First-principles data

crystal  symmetry  case  method  remark  result  experiment
Zr2GeC MAX phase  #194  -  DFT-r2SCAN  -  lattice constant a 3.342 Å; lattice constant c 13.69 Å; density 6.696 g/cm³; mean distance to the nearest neighbour 2.456 Å; shortest distance from C to its first shell of neighbours 2.312 Å; longest distance from C to its first shell of neighbours 2.312 Å  -
In6AlAs6Sb  R3m  -  DFT-r2SCAN  -  lattice constant a 4.320 Å; lattice constant c 74.34 Å; density 5.337 g/cm³; mean distance to the nearest neighbour 2.635 Å  -
Mg5CrNi2O8  #123  -  DFT-r2SCAN  -  lattice constant a 4.230 Å; lattice constant c 8.354 Å; density 4.653 g/cm³; mean distance to the nearest neighbour 2.061 Å  -
C4H9NO4Se  #7  at 4.5 GPa  r2SCAN+D3(BJ)  -  lattice constant a 6.361 Å; lattice constant b 4.619 Å; lattice constant c 11.72 Å; density 2.295 g/cm³; mean distance to the nearest neighbour 1.151 Å; shortest distance from Se to its first shell of neighbours 1.924 Å  -
SnClI  #62  -  rVV10  -  lattice constant a 8.516 Å; lattice constant b 4.439 Å; lattice constant c 10.13 Å; density 4.875 g/cm³; mean distance to the nearest neighbour 2.861 Å  a = 8.42, b = 4.43, c = 10.04 Å (X-ray diffraction, on the paper's own axes)
Fe2PdMn6  #12  -  DFT-PBEsol  not the ground state; doubtful  lattice constant a 7.914 Å; lattice constant b 3.491 Å; lattice constant c 7.567 Å; density 9.206 g/cm³; mean distance to the nearest neighbour 2.409 Å; β of the conventional cell 109.1 °  -
Cu2HgSnS4  #42  -  DFT-r2SCAN  -  lattice constant a 7.903 Å; lattice constant b 7.909 Å; lattice constant c 10.93 Å; density 5.588 g/cm³; mean distance to the nearest neighbour 2.358 Å  Cu2HgSnS4 (tetragonal, I-42m): density 5.66 g/cm³ (from X-ray cell)
Ta2MoO8  #35  -  DFT-r2SCAN  -  lattice constant a 3.792 Å; lattice constant b 20.65 Å; lattice constant c 3.895 Å; density 6.380 g/cm³; mean distance to the nearest neighbour 1.879 Å; shortest distance from O to its first shell of neighbours 1.716 Å  -